Simulation summary

Q: What does r2SCAN+rVV10 give for Sn₅Ge₃O₈ [Imm2, no. 44]?
A: The computed E_gap is 0.37 eV.

Q: What does DFT (PBEsol) give for Mo₃Fe₃In₂ [R3̄m, no. 166]?
A: The density ρ is 9.786 g/cm³, the average nearest-neighbor distance is 2.579 Å, the a-axis length is 4.360 Å, the c lattice constant is 21.18 Å and the average of the 14 shortest interatomic distances from the In site is 2.850 Å.

Task: estimate the DFT (PBE) result for Ge3N4 [P31c] (-1% uniaxial strain along [0001]).
Answer: strain averaged over the two transverse directions 0.236 %

Q: What does DFT (PBE) give for MgTiO₃ [C2/m, no. 12]?
A: The formation enthalpy is -2.94 eV per atom.
In experiments on MgTiO3 (R-3), the formation enthalpy is -1571.8 kJ/mol (298 K).

Q: What does HSE06@PBE give for tetragonal NaAlH₄ (-3% (001) biaxial strain)?
A: The computed E_gap is 5.66 eV.

Q: What does DFT (PBEsol) give for CrS [P63/mmc] (remark: not the ground state)?
A: The cell volume per atom is 13.4 Å^3/atom.
As measured, it has a volume of 14.81 Å³/atom (diffraction).

Task: estimate the GFN1-xTB (tight binding) result for diamond cubic Si (remark: without LO-TO splitting).
Answer: highest optical phonon frequency at Γ 440 cm^-1
Measurements on Si (Fd-3m) find a highest zone-centre phonon of 520 cm⁻¹ (diamond cubic, single crystal, micro-Raman).

Task: estimate the PET-MAD-S 1.6 (machine-learned potential) result for rhombohedral BaTiO3 [R3m] (-0.5% uniaxial strain along [0001]).
Answer: cell volume per atom 13.0 Å^3/atom
As measured, unstrained BaTiO3 (R3m) has a volume of 12.85 Å³/atom (diffraction).

Task: estimate the PET-OMat-S (machine-learned potential) result for NaAgCl₂ [P3m1, no. 156].
Answer: formation enthalpy -1.26 eV per atom

Q: What does r2SCAN+rVV10 give for Ge₂SiN₄ [Imma, no. 74]?
A: The computed E_gap is 2.85 eV.

Q: What does DFT (PBE) give for SrMg₄Hf [P6̄m2, no. 187] (remark: doubtful: it includes the strain energy of another functional's geometry)?
A: The formation enthalpy is 0.16 eV per atom.

Task: estimate the rev-vdW-DF2 result for Pb3Se2Te [C2/c] (remark: doubtful: it includes the strain energy of another functional's geometry).
Answer: formation enthalpy -0.51 eV per atom

Task: estimate the PBE+D3 result for H-LaBO₃ (uniaxial strain ε = +1% along [001]).
Answer: cell volume per atom 12.9 Å^3/atom
In experiments on unstrained LaBO3 (P21/m), the volume is 12.86 Å³/atom (diffraction).

Q: What does DFT (PBE) give for ScNbGe2 [Pmn21] (-0.75% biaxial strain in the (100) plane)?
A: The cell volume per atom is 17.6 Å^3/atom.

Task: estimate the DFT (LDA) result for Pb₂Sn₄S₃Se₃ [Pm, no. 6] (uniaxial strain ε = -1.5% along [001]).
Answer: strain energy 0.945 meV/atom and uniaxial stress (tension positive) -0.836 GPa

Q: What does DFT (PBE) give for Fe₃Ag₃Ga₂ [Pmmm, no. 47]?
A: The longest Ga bond length in the first coordination shell is 2.911 Å.

Q: What does DFT (PBEsol) give for Mn₂ZnO₄ [I4₁/a, no. 88] (remark: not the ground state)?
A: The magnetization M is 1.14 Bohr magnetons per atom.

Task: estimate the DFT (PBEsol) result for InGaO₃ [R3̄, no. 148] (+0.8% (0001) biaxial strain).
Answer: strain perpendicular to the (0001) plane -0.687 %

Task: estimate the rev-vdW-DF2 result for Ge₃Ga₂Te₆ [R3m, no. 160] ((0001) plane strained biaxially by +3%, remaining dimensions unchanged).
Answer: average nearest-neighbor distance 2.861 Å, distance from tellurium to the closest atom in its first coordination shell 2.837 Å and longest Te bond length in the first coordination shell 3.042 Å

Task: estimate the HSE06@PBE result for PbTeO₃ [P2₁/m, no. 11].
Answer: computed E_gap 3.44 eV

Task: estimate the DFT (PBEsol) result for KLaGeO₄ [P4/nmm, no. 129].
Answer: hole effective mass (harmonic mean over directions) 1.906 mₑ

Task: estimate the hybrid DFT (HSE06) result for HfTi₃O₈ [C2/m, no. 12] ([001]–[010] shear strain: +1.2%).
Answer: computed lowest direct bandgap 3.410 eV

Task: estimate the SCAN result for FePd3 [Pmmm].
Answer: magnetization M 1.04 Bohr magnetons per atom
In experiments on FePd3 (Cu3Au type, Pm-3m), the saturation moment per atom is 1 μB (approximate value).

Task: estimate the GW (G0W0@PBEsol) result for NiAs-type BaO [P6₃/mmc, no. 194] (+0.5% (0001) biaxial strain).
Answer: computed E_gap 3.66 eV
Experiment gives unstrained BaO (rocksalt, Fm-3m) a band gap of 4.0 eV.

Task: estimate the DFT (PBEsol) result for Cu₆SnGe [Pmm2, no. 25].
Answer: formation enthalpy -0.02 eV per atom

Q: What does PBEsol+SOC give for LuTi₂S₄I [P4/mmm, no. 123]?
A: The DOS near EF (about ±0.2 eV) is 0.480 states/eV per atom.

Task: estimate the DFT (PBE) result for Pt3Li [Pm-3m] (remark: doubtful).
Answer: Fermi velocity averaged over the Fermi surface 5.176 10⁵ m/s

Q: What does DFT (PBEsol) give for Ru₃Ir [Imm2, no. 44] (-1.6% (100) biaxial strain)?
A: The a-axis length is 2.729 Å, the cell length b is 8.403 Å, the c lattice constant is 4.603 Å, the density ρ is 15.59 g/cm³, the average nearest-neighbor distance is 2.607 Å and the distance from ruthenium to the closest atom in its first coordination shell is 2.605 Å.

Task: estimate the DFT (PBEsol) result for Hf2Nb2CrN5 [I4/mmm] (+1.2% biaxial strain in the (001) plane).
Answer: a-axis length 3.144 Å, c lattice constant 21.70 Å, density ρ 10.29 g/cm³, average nearest-neighbor distance 2.115 Å, distance from nitrogen to the closest atom in its first coordination shell 2.040 Å and longest N bond length in the first coordination shell 2.296 Å

Task: estimate the LDA (VWN) result for Mg₂SnPCl₃ [P4/mmm, no. 123].
Answer: DOS near EF (about ±0.2 eV) 0.144 states/eV per atom

Q: What does PBE+D3 give for PbSnO2 [P4mm] (-2% uniaxial strain along [001])?
A: The min. optical phonon freq. at Γ (imag. as negative) is 95.53 cm^-1.

Q: What does HSE06@PBE give for γ-In₂Se₃ [P6₁, no. 169]?
A: The computed lowest direct bandgap is 1.820 eV.
As measured, it has a band gap of 2.0 eV (γ, approximate).